Calculated properties

crystal  space group  case  measured  method  remark  result
CSi7  No. 1  biaxially strained by -0.75% in the ordered crystal's own (001) plane  -  PBEsol  -  lattice parameter a 3.600 Å; cell parameter along the b axis 6.285 Å; c-axis length 6.370 Å
ZnSiN2  R3m  -  -  PBE  -  lattice parameter a 3.086 Å; c-axis length 15.69 Å
6H-GeC  P63mc  B substituting for Ge (site 3 of 3), 1 in 18  -  PBE  -  lattice parameter a 3.233 Å; c-axis length 15.88 Å; average distance from the impurity site to the 4 nearest atoms 1.760 Å; per-atom volume change ΔV/V_0 -2.675 %
AlGaSn6Zr10  No. 162  zirconium-site hafnium (site 2 of 3), 10% Hf doping  -  r2SCAN  -  lattice parameter a 8.691 Å; c-axis length 5.888 Å; average distance from the impurity site to the 8 nearest atoms 3.028 Å; per-atom volume change ΔV/V_0 -0.409 %
PtPdSi  I-4m2  -  -  r2SCAN  -  lattice parameter a 4.046 Å; c-axis length 5.636 Å
Li3Sb  No. 71  -  Li3Sb (phase not stated): density 3.2 g/cm³ (290 K)  r2SCAN  -  lattice parameter a 4.630 Å; cell parameter along the b axis 4.632 Å; c-axis length 6.535 Å; mass density 3.378 g cm⁻³; average distance from each atom to its closest neighbor 2.833 Å; mean Sb–neighbor distance (8 nearest neighbors) 2.834 Å
CsF6MnRb  No. 216  manganese-site gallium, 1/4 substitution  -  PBEsol  -  lattice parameter a 8.718 Å; average distance from the impurity site to the 6 nearest atoms 1.914 Å; per-atom volume change ΔV/V_0 0.951 %
ordered W0.5Mo0.5N  No. 156  tungsten-site niobium (site 2 of 2), 1/8 substitution  -  PBE  -  lattice parameter a 5.748 Å; c-axis length 5.729 Å; average distance from the impurity site to the 6 nearest atoms 2.216 Å; per-atom volume change ΔV/V_0 0.358 %
SnSiP2  -  sheet  -  PBEsol  -  lattice parameter a 3.678 Å; cell parameter along the b axis 11.02 Å; average distance from each atom to its closest neighbor 2.369 Å; thickness d from the bottommost to the topmost atom 5.206 Å; mean Sn–neighbor distance (4 nearest neighbors) 2.540 Å
MoSSe  No. 164  molybdenum-site bismuth (next to 6 Se), 8.33% Bi doping  -  PBE+D3(BJ)  -  lattice parameter a 3.251 Å; c-axis length 24.85 Å; average distance from the impurity site to the 6 nearest atoms 2.794 Å; per-atom volume change ΔV/V_0 2.877 %
Al2As2GaP  No. 119  -  -  PBE  -  lattice parameter a 4.008 Å; c-axis length 16.93 Å; mass density 3.719 g cm⁻³; average distance from each atom to its closest neighbor 2.440 Å; shortest interatomic distance d_min 2.410 Å
InNSc3  No. 123  -0.5% biaxial strain in the (001) plane  -  PBE  -  lattice parameter a 4.448 Å; c-axis length 4.487 Å
AgCo  No. 166  -  -  PBE  -  lattice parameter a 2.710 Å; c-axis length 13.73 Å; mass density 9.517 g cm⁻³; average distance from each atom to its closest neighbor 2.710 Å; shortest interatomic distance d_min 2.710 Å
MnNiTe2  No. 166  -  -  PBEsol  -  lattice parameter a 3.799 Å; c-axis length 18.97 Å; mass density 7.746 g cm⁻³; average distance from each atom to its closest neighbor 2.672 Å; shortest interatomic distance d_min 2.638 Å
InGaP2  Pm  Ge substituting for P (site 4 of 6), 1 in 12  -  PBEsol  -  lattice parameter a 6.985 Å; cell parameter along the b axis 3.963 Å; c-axis length 9.924 Å; average distance from the impurity site to the 4 nearest atoms 2.492 Å; per-atom volume change ΔV/V_0 0.948 %
BrIKRb  No. 160  -  -  LDA  -  lattice parameter a 4.759 Å; c-axis length 23.49 Å
CuS3Ta  No. 62  tantalum-site tungsten, 1/8 substitution  -  r2SCAN  -  lattice parameter a 9.585 Å; cell parameter along the b axis 3.484 Å; c-axis length 11.85 Å; average distance from the impurity site to the 8 nearest atoms 2.528 Å; per-atom volume change ΔV/V_0 -0.829 %
ordered SnS1.5Se0.5  No. 44  -  -  r2SCAN  -  lattice parameter a 7.431 Å; cell parameter along the b axis 7.529 Å; c-axis length 10.54 Å
FeNiTi2O6  R3  -  -  PBEsol  -  lattice parameter a 5.023 Å; c-axis length 13.71 Å; mass density 5.090 g cm⁻³; average distance from each atom to its closest neighbor 1.914 Å; mean Ti–neighbor distance (6 nearest neighbors) 1.982 Å
Hf2Ti3CN4  R-3m  -  -  r2SCAN  -  lattice parameter a 3.112 Å; c-axis length 37.69 Å
RuMnO4  Cmmm  Cl substituting for O (next to 1 Mn and 2 Ru), 6.25% Cl  -  PBEsol  doubtful  lattice parameter a 6.282 Å; cell parameter along the b axis 6.609 Å; c-axis length 2.920 Å; average distance from the impurity site to the 3 nearest atoms 2.208 Å; per-atom volume change ΔV/V_0 4.037 %
chalcopyrite MgSiAs2  I-42d  -  a = 5.908, c = 10.6 Å  PBEsol  -  lattice parameter a 5.936 Å; c-axis length 10.62 Å
As2Mg3P2Sb2  No. 35  -  -  PBEsol  -  lattice parameter a 8.672 Å; cell parameter along the b axis 8.838 Å; c-axis length 6.220 Å
MoSSeTe2W  No. 1  -  -  r2SCAN+D3(BJ)  -  lattice parameter a 3.379 Å; cell parameter along the b axis 5.818 Å; c-axis length 14.19 Å
AuPdSn8  No. 21  -  -  PBEsol  -  lattice parameter a 6.463 Å; cell parameter along the b axis 11.51 Å; c-axis length 6.499 Å; mass density 8.607 g cm⁻³; average distance from each atom to its closest neighbor 2.794 Å; shortest interatomic distance d_min 2.782 Å
demicheleite-(Br) (BiSBr)  Pnma  -  a = 8.155, b = 4.064, c = 9.86 Å (powder X-ray diffraction, on the paper's own axes)  PBE+D3(BJ)  -  lattice parameter a 8.147 Å; cell parameter along the b axis 4.053 Å; c-axis length 9.706 Å
ThPt2Si2  Immm  under -1.2% of biaxial strain in the (100) plane  -  PBEsol  -  lattice parameter a 4.165 Å; cell parameter along the b axis 4.266 Å; c-axis length 9.787 Å
ordered Ge0.625Si0.375  No. 160  -  -  PBEsol  -  lattice parameter a 3.952 Å; c-axis length 38.70 Å
N4NbTi3  No. 123  -  -  PBE  -  lattice parameter a 3.040 Å; c-axis length 8.589 Å
ordered Hf0.25Ti0.75Si  No. 6  -  -  PBEsol  -  lattice parameter a 6.558 Å; cell parameter along the b axis 3.657 Å; c-axis length 10.06 Å; ∠(a, c) of the conventional cell 90.06 °
Ge3Si2Sn  No. 156  germanium-site antimony (next to 1 Si and 3 Sn), 1/12 substitution  -  PBE  -  lattice parameter a 4.123 Å; c-axis length 10.20 Å; average distance from the impurity site to the 4 nearest atoms 2.741 Å; per-atom volume change ΔV/V_0 2.358 %
Ge2HfO8Zr  No. 82  germanium-site gallium (site 2 of 2), 1/4 substitution  -  PBEsol  -  lattice parameter a 4.881 Å; c-axis length 10.47 Å; average distance from the impurity site to the 4 nearest atoms 1.859 Å; per-atom volume change ΔV/V_0 0.860 %